formula, space group, lab value, theory, calculated energy gap [eV]
AlCuGeSiP₄, I4̄, -, r²SCAN, 0.9
Ga₂RhCo, Fm3̄m, -, r²SCAN, 0.0
B20 ruthenium monosilicide, -, band gap = 0.31 eV (activated resistivity), r²SCAN, 0.3
zinc blende gallium(III) antimonide, -, band gap = 0.72 eV (sphalerite), HSE, 0.8
GdKCs₂H₆, Fm3̄m, -, HSE, 3.6
TaAcO₄, Cmc2₁, -, GGA-PBEsol, 3.2
Tl4Sr8PdNb10WO40, Pm, -, r2SCANh, 1.6
AgCuMgSiTe4, Pc, -, HSE, 1.5
FeWSi, F4̄3m, -, HSE, 0.6
Ac₂Si₂S₇, P1̄, -, HSE, 3.5
In₂SbSe₂, R3̄m, -, HSE, 0.6
BiSbO₃, Pna2₁, -, HSE, 3.4
Sn₂HgLaP₂, P3̄m1, -, r²SCAN, 0.0
NaBaPdAlS4, I-4, -, HSE, 1.9
Na2Ba3HgPo2Te2, R-3m, -, HSE, 1.8
MgZnO2, Fd-3m, Mg0.5Zn0.5O (alloy): band gap = 4.5 eV (film), HSE, 4.6
KBaNbS4, Pnma, -, HSEsol, 3.0
AlGeTe, R-3m, -, HSE, 1.1
N₂OC₂F₃₃P₅, Cm, -, DD-r2SCANH, 12.2
PdRb₂Cs₂Te₂Cl₂, Cmmm, -, DD-r2SCANH with spin-orbit coupling, 1.8
YHfZrO5Cl, P21/c, -, HSE, 5.5
ZnBe3Se4, I-42m, -, HSE, 3.5
Ba₄KCsO₅, P2/m, -, HSE, 2.2
Hg₃Cs₂C₂₂, P1̄, -, r²SCAN, 0.0
Hg₄Cs, I4/mmm, -, r2SCAN+rVV10, 0.0
ZnCdGe₂N₄, I4̄, -, r²SCAN, 1.6
phenakite-type Be₂GeO₄, -, -, HSE, 6.2
Zr₂HfO₆, Pca2₁, -, HSE, 5.5
Hf4Ti11WO32, P1, -, HSE, 1.2
thallium indium sulfide (TlInS₂), R3̄m, "TlInS2 (layered, C2/c): band gap = 2.28 eV (fundamental absorption edge)", HSE, 1.3
MgAs₂, I4₁22, -, HSE, 1.5
CaB₂C₂, I4/mcm, -, HSE, 1.0